Lattice constant a: theory against experiment

beta-NaBH4 (P42/nmc). Calculations give 4.283 Å with DFT (r2SCAN), 4.326 Å with hybrid DFT (HSE06), 4.269 Å with DFT (PBEsol), 4.333 Å with PBE0, 4.436 Å with BLYP, 4.36 Å with DFT (PBE), 4.384 Å with B3LYP and 4.161 Å with DFT (LDA). Experiment gives 4.332 Å (10 K, neutron powder diffraction) and 4.354 Å (tetragonal, 78 K, body-centred cell, X-ray diffraction).

KBi2 (Fd-3m). Calculations give 9.541 Å with DFT (r2SCAN), 9.614 Å with DFT (PBE) and 9.407 Å with DFT (PBEsol). In the lab it is 9.52 Å (cF24), 9.501 Å (synchrotron powder XRD) and 9.523 Å (powder XRD of crushed flux-grown crystals).

K3N (P63/mcm). Calculations give 7.737 Å with DFT (r2SCAN). Measurements give 7.798 Å (diffraction).

Nb3Ni3C (Fd-3m). Calculations give 11.39 Å with DFT (PBE). In the lab it is 11.698 Å (eta (filled Ti2Ni type)).